Calculated properties

Q: What does HLE16 give for cubic PbHfSe3 (lead hafnium selenide) [Pm-3m, cubic]?
A: The computed energy band gap is 0.61 eV.

Q: What does HSE06 give for monoclinic CuNbO3 (copper niobium oxide) [C2/m, monoclinic]?
A: The computed energy band gap is 2.39 eV.
Experiment gives it a band gap of 2.0 eV.

Task: estimate the PBEsol result for orthorhombic Co-In compound CoIn2 [Fddd, orthorhombic] (at 10 GPa).
Answer: computed energy band gap 0.00 eV

Task: estimate the HSE06 result for pyrochlore Bi2Sn2O7 [Fd-3m] (-2% uniaxial strain along [110]).
Answer: computed energy band gap 3.83 eV
Experimentally, unstrained Bi2Sn2O7 (phase not stated) has an optical gap of 2.75 eV (Tauc plot, hydrothermal powder, UV-vis diffuse reflectance).

Q: What does HSE06 give for monoclinic Sn3Pb2HgTe5Se [Cm, monoclinic]?
A: The computed energy band gap is 0.00 eV.

Task: estimate the PBEsol result for tetragonal In4GeBi2Te [I-42m, tetragonal] (on the lattice of In4GeSb2Te).
Answer: computed energy band gap 0.00 eV

Q: What does r2SCAN give for tetragonal ordered Sr0.8Ba0.2O [I4/m, tetragonal]?
A: The computed energy band gap is 3.07 eV.

Q: What does PBE0 give for monoclinic Hf2ZrSnS8 (hafnium zirconium tin sulfide) [P2/m, monoclinic]?
A: The computed energy band gap is 1.84 eV.

Task: estimate the HISS+SOC result for Ag [R-3m].
Answer: computed energy band gap 0.00 eV
As measured, Ag (phase not stated) has a band gap of 0 eV (a metal, no gap).

Q: What does PBEsol give for Ta3NbSn2S12 [P1]?
A: The computed energy band gap is 0.55 eV.

Q: What does PBEsol give for tetragonal Au3VTe4 (gold vanadium telluride) [P-42m, tetragonal]?
A: The computed energy band gap is 0.00 eV.

Q: What does PBEsol+SOC give for tetragonal CaFeCoC2 (calcium iron cobalt carbide) [I-4m2, tetragonal]?
A: The computed energy band gap is 0.00 eV.